DFT results

| compound | space group | case | expt. | functional | remark | result |
|---|---|---|---|---|---|---|
| Mg1 S2 Sn1 | P4/nmm | at a pressure of 2 GPa | - | r²SCAN+rVV10 | - | cell volume per atom 24 Å^3/atom |
| ordered SrHf0.5Zr0.5O3 | P4/mmm | in the Ba2HfZrO6 lattice | - | DFT-PBEsol | - | elastic stiffness c33 306.1 GPa; elastic stiffness c44 76.27 GPa; polycrystalline Poisson's ratio ν (Hill average) 0.239; longitudinal wave speed c_L in a polycrystal 6.561 km/s; transverse sound velocity v_t of the polycrystalline aggregate 3.844 km/s; Debye temperature derived from elastic moduli 521.1 K |
| ordered Ga0.75Al0.25As | Cm | under biaxial strain of +0.5% in the (001) plane | - | MACE-MPA-0 (machine-learned potential) | - | lowest Γ-point phonon frequency excluding acoustic modes (imaginary reported as negative) 61.72 1/cm |
| N3 Ta1 Ti1 Zr1 | P3m1 | - | - | DFT-PBEsol | - | N(E) within ~0.4 eV of E_F 0.394 states/eV per atom |
| As4P3Br3 | - | sheet, -1.2% uniaxial strain along a shortest lattice vector | - | DFT-PBE | - | a-axis length 3.605 Å; unit-cell parameter b 24.74 Å; avg. NN distance r_NN 2.504 Å; thickness d from the bottommost to the topmost atom 4.287 Å; shortest Br–neighbor distance in the first coordination shell 2.657 Å; longest center-to-vertex distance in the Br coordination polyhedron 2.815 Å |
| hcp Ru | P63/mmc | under biaxial strain of -1.6% in the (10-10) plane | unstrained Ru (hexagonal, P63/mmc): band gap = 0 eV (a metal, no gap) | PW91 | - | calculated E_gap 0.0 eV |
| B2 MgAg | - | at a pressure of 12 GPa | MgAg (Pm-3m) at ambient pressure: melting point = 1094 K | DFT-PBEsol | - | N(E) within ~0.2 eV of E_F 0.262 states/eV per atom; average Fermi velocity 13.14 10⁵ m/s; T_m 1714 K |
| Mg3ZnTe4 | Pm-3m | - | - | DFT (LDA) | doubtful | N(E) within ~0.2 eV of E_F 0.208 states/eV per atom |
| InGaP2 | P3m1 | +0.8% biaxial strain in the (0001) plane | unstrained InGaP2 (alloy, F-43m): highest zone-centre phonon = 372 cm⁻¹ (infrared transmission) | PBE+D3 | without LO-TO splitting | ω_max(Γ) 347 1/cm |
| Ba1 Fe2 O6 Ti1 | R3 | - | - | HSEsol | - | calculated E_gap 3.1 eV |
| Co2 Fe1 | C2/m | uniaxial [001] strain of +1.5% | - | DFT-PBEsol | - | longest center-to-vertex distance in the Co coordination polyhedron 2.568 Å; avg. transverse strain ε_T -0.470 % |
| La4 O12 Si2 Zr1 | R-3 | under biaxial strain of -0.8% in the (0001) plane | - | DFT-r2SCAN | - | strain energy 1.884 meV/atom; mean in-plane stress σ_∥ (positive = tensile) -2.940 GPa |
| Mo2S3Te | P3m1 | - | - | PBE+D3(BJ) | - | hole effective mass m_h* harmonically averaged over directions 0.915 m0 |
| ordered Mg0.5Zn0.5Te | P3m1 | under biaxial strain of +1.6% in the (0001) plane | - | PBE+D3(BJ) | - | calculated minimum direct band gap 1.243 eV |
| Cd2 Pb3 Se5 | C2/m | - | - | MACE-MPA-0 (machine-learned potential) | - | cell volume per atom 28 Å^3/atom |
| Ge4 Ni1 Pd2 Pt1 | Pm | under biaxial strain of -1.5% in the (100) plane | - | DFT-PBEsol | - | N(E) within ~0.2 eV of E_F 0.269 states/eV per atom; strain energy 4.546 meV/atom; mean in-plane stress σ_∥ (positive = tensile) -3.123 GPa |
| ordered Sc0.4In0.4Al0.2N | R3m | - | - | PET-OMat-S (machine-learned potential) | - | G_VRH 112.1 GPa; modulus of elasticity (Hill average) 280.2 GPa; elastic stiffness c11 354.0 GPa; elastic stiffness c12 122.7 GPa; elastic stiffness c13 85.20 GPa; elastic stiffness c33 388.6 GPa |
| Fe6Co | C2/m | - | - | EAM (force field) | without LO-TO splitting | ω_max(Γ) 311 1/cm |
| CoPtSi2 | P21 | - | - | MACE-MPA-0 (machine-learned potential) | - | G_VRH 43.77 GPa; modulus of elasticity (Hill average) 122.7 GPa |
| Ce1 Cs1 O2 | P4/mmm | uniaxial [001] strain of -1% | - | DFT-r2SCAN | - | average Fermi velocity 1.275 10⁵ m/s; maximum local spin moment 0.523 Bohr magnetons |
| Mg4ZnS5 | I4/m | - | - | MACE-MPA-0 (machine-learned potential) | - | formation enthalpy -1.2 eV per atom |
| C14 Laves phase TiFe2 | P63/mmc | under biaxial strain of -2.4% in the (0001) plane | - | DFT (LDA) | - | N(E) within ~0.4 eV of E_F 1.266 states/eV per atom; degree of spin polarisation around E_F -0.56 %; strain energy 19.39 meV/atom; mean in-plane stress σ_∥ (positive = tensile) -11.32 GPa |
| rock-salt ZnO | Fm-3m | -1.6% biaxial strain in the (001) plane | unstrained ZnO (wurtzite, P63mc): hole mass = 0.59 m_e (single value) | PBE+D3(BJ) | doubtful | hole effective mass m_h* harmonically averaged over directions 0.748 m0 |
| La1 Li1 O6 Ru2 | Imm2 | - | - | DFT-r2SCAN | - | cell volume per atom 11 Å^3/atom |